First-principles data

- CuAlSiO4 [I212121], at 3 GPa: PBEsol atomic volume 10.6 Å³ per atom
- Ge1 Sb1 Sc1 Te4 [R3m, No. 160], (0001) plane strained biaxially by -0.8%: rev-vdW-DF2 ΔE vs. the undeformed cell 0.929 meV/atom, average in-plane stress (σ$_{xx}$ + σ$_{yy}$)/2 (tensile > 0) -0.581 GPa
- B1 P2 Sb1 [P$\bar{4}$m2, No. 115]: PET-OMat-S (machine-learned potential) heat of formation 0.17 eV atom⁻¹
- In5P3As2 [Cm]: PBE atomic volume 27.7 Å³ per atom
- ordered Hf$_{0.25}$Ti$_{0.25}$Zr$_{0.5}$Se$_{2}$ [C222, No. 21]: MACE-MPA-0 (machine-learned potential) lowest zone-centre optic mode frequency (negative when imaginary) -90.14 cm-1
- Ca1 Cr1 Mg1 O4 [Fmm2, No. 42]: SevenNet-0 (machine-learned potential) (remark: not the ground state) max. Γ phonon freq. (computed cell) 650.6 cm-1
- ordered In$_{0.5}$Al$_{0.5}$BN$_{2}$ [R3m, No. 160]: PBEsol mass per unit volume 4.931 g/cc, mean nearest-neighbor separation 1.682 Å, a-axis lattice constant 2.946 Å, lattice constant c 29.49 Å, mean distance between the indium site and the 4 closest atoms 2.050 Å
- Br2 I1 Na1 O2 [Cmcm, No. 63]: SevenNet-0 (machine-learned potential) (remark: doubtful: it relaxed to a cell whose proportions differ from the given one's by over 8%; without LO-TO splitting) ω$_{max}$(Γ) 889 cm-1
- Ag3 In1 [P$\bar{3}$m1, No. 164], biaxially strained by +2.4% in the (0001) plane, cell otherwise fixed: PBEsol lowest zone-centre optic mode frequency (negative when imaginary) 46.25 cm-1
- bismuth sesquioxide (Bi$_{2}$O$_{3}$) [R$\bar{3}$c, No. 167]: PET-OMat-S (machine-learned potential) atomic volume 16.8 Å³ per atom; vs experiment: Bi2O3 (P-421c): volume 16.88 Å³/atom (diffraction)
- Al1 Lu1 N4 Sc2 [I$\bar{4}$m2, No. 119]: revTPSS (remark: doubtful: it includes the strain energy of another functional's geometry) heat of formation -1.69 eV atom⁻¹
- In1 Pb1 [R$\bar{3}$m, No. 166]: PBE atomic volume 29.9 Å³ per atom
- Mo1 N2 Ti3 [Imm2, No. 44]: PBE near-Fermi-level density of states (DOS, window half-width ≈ 0.2 eV) 0.697 states/eV per atom
- B1 strontium monosulfide: LDA bulk modulus 60 GPa; vs experiment: bulk modulus 58 GPa (powder)
- Al1 In1 N6 Sc4 [Cm, No. 8]: PBEsol harmonic average of the effective mass of holes over crystal directions 0.706 m₀
- MoSSe [P-6m2]: PBE calculated band gap 0.66 eV; vs experiment: MoSSe (P3m1): optical gap 1.78 eV (film, 1 layer, 0 K, photoluminescence of the neutral exciton)
- C6 Si5 Sn1 [R3, No. 146], (0001) plane strained biaxially by -1.6%: MACE-MPA-0 (machine-learned potential) ΔE vs. the undeformed cell 9.148 meV/atom, average in-plane stress (σ$_{xx}$ + σ$_{yy}$)/2 (tensile > 0) -8.302 GPa
- In1 La2 Ni2 [P4/mbm, No. 127], sheared by +1.12% between the [100] and [001] axes: PBE near-Fermi-level density of states (DOS, window half-width ≈ 0.2 eV) 0.744 states/eV per atom, ΔE vs. the undeformed cell 0.287 meV/atom, shear stress 0.365 GPa
- Pb1 Si3 Sn6 [Cm, No. 8], in the unit cell of Sn$_{6}$GeSi$_{3}$: r2SCAN (remark: doubtful: the gap is so narrow that the bands may be crossed or inverted) calculated direct gap E$_{g}$,dir 0.134 eV
- B2 nickel beryllide: PET-OMat-S (machine-learned potential) bulk modulus 185 GPa
- Sb2 Sn2 Te5 [R3m, No. 160], (0001) plane strained biaxially by +2%: rev-vdW-DF2 atomic volume 33.9 Å³ per atom
- Si4 Ta1 Ti2 V1 [Pmmm, No. 47], in the unit cell of ZrTi$_{2}$VSi$_{4}$: PBE calculated band gap 0.00 eV
- MgMnPCl [R3m]: r2SCAN (remark: not the ground state) net spin moment 1.22 μB/atom
- Al6 As6 Ga1 Sb1 [Cm, No. 8]: PBEsol calculated band gap 1.02 eV